How well do first-principles methods describe C6H8BrN3O2 (P21/c)?

### Volume
| source | value | notes |
|---|---|---|
| lab | 10.66 Å³/atom | 293 K, diffraction |
| r²SCAN+rVV10 | 9.84 Å³/atom | calculated |